Computed values

[SevenNet-l3i5+D3(BJ) (machine-learned potential)] rhombohedral ScAlO3 (scandium aluminate) in R3, ordered, space group R3, 71% unlike pairs: K0 = 200 GPa [expt.: ScAlO3 (Pnma): bulk modulus 218 GPa (isothermal equation of state from diffraction to 5.2 GPa)]